Simulation summary

GGA-PBE predicts that tetragonal indium monotelluride in I4/mcm (ε_[110] = -2.25%, uniaxial) (remark: doubtful) has a lowest optical phonon at the zone centre (negative if imaginary) of -79.18 cm⁻¹.
r2SCAN meta-GGA predicts that Au2AlPbO4 in P-6m2 (biaxially strained by +3% in the (0001) plane) has a density of states within about 0.4 eV of the Fermi level of 0.225 states/eV per atom.
GW (G₀W₀@PBE) gives titanium dioxide in P3_221 (biaxially strained by +1.6% in the (0001) plane) a computed band gap of 5.57 eV. As measured, unstrained TiO2 (phase not stated) has a band gap of 3.1 eV (approximate).
r2SCAN meta-GGA gives niobium phosphide in I4_1md (+1.6% strain along [110], no Poisson relaxation) a mean distance to the nearest neighbour of 2.542 Å, a shortest distance from Nb to its first shell of neighbours of 2.542 Å and a longest distance from Nb to its first shell of neighbours of 2.577 Å.
MACE-MPA-0 (machine-learned potential) gives Au3NiSn4 in P-3m1 an elastic constant C44 of 25.78 GPa.
rSCAN predicts that MnAu2Al in Fm-3m has a net moment of 1.02 μB per atom. Experimentally, MnAu2Al (Fm-3m) has a saturation moment per atom of 1.05 μB (L21, spontaneous magnetisation at 4.2 or 5 K).
SevenNet-0 (machine-learned potential) gives calcium metaantimonate in Fm-3m a longitudinal speed of sound in a polycrystal of 7.610 km/s, a transverse speed of sound in a polycrystal of 4.445 km/s and an elastic Debye temperature of 614.9 K.
GGA-PBE predicts that WO3 in P4/nmm (-1% biaxial strain in the (001) plane) has a lowest optical phonon at the zone centre (negative if imaginary) of -100.1 cm⁻¹.
AM05 gives TaSiC2 in P6_3mc a volume of 12.2 Å³ per atom.
GGA-PBEsol predicts that AgCaP in P-62m has a volume of 19.1 Å³ per atom. In the lab, it shows a volume of 19.93 Å³/atom (diffraction).
GGA-PBEsol predicts that a two-dimensional crystal of tungsten diselenide has a hole mass (harmonic mean over directions) of 0.436 m_e.
GGA-PBE gives Y2Ni5Cu5 in Pmmm a net moment of 0.00 μB per atom.